Compound & Space group & System & Functional & Atomic volume [A^3/atom] & measured \\
\hline
Bi$_{3}$RuSc$_{2}$O$_{9}$ & P-3m1 & - & r2SCAN meta-GGA & 13.2 & - \\
triclinic ordered Cd0.8Mg0.2Se0.1S0.1Te0.8 & P1, triclinic & at a pressure of 1.5 GPa & r2SCAN meta-GGA & 32.0 & - \\
MgCdTe$_{2}$ & Amm2 & uniaxial [010] strain of +2% & SOGGA & 33.4 & - \\
Ti$_{4}$GaC$_{2}$O & P-6m2 & - & HSE06 hybrid DFT & 11.6 & - \\
alpha-CF$_{4}$ & - & - & DFT-LDA & 11.0 & volume = 13.28 Å³/atom (diffraction) \\
AgSbS$_{2}$ & Pnma & (010) biaxial strain, ε = +1% & PET-OMat-S+D3(BJ) (machine-learned potential) & 23.0 & unstrained AgSbS2 (C2/c): volume = 23.17 Å³/atom (diffraction) \\
Sb2B2P3As & P3m1 & - & r2SCAN meta-GGA & 18.6 & - \\
C$_{6}$F$_{4}$I$_{2}$ & P2$_{1}$/c & (001) biaxial strain, ε = +2% & HSE06+D3 & 18.9 & unstrained C6F4I2 (P21/c): volume = 17.39 Å³/atom (180 K, diffraction) \\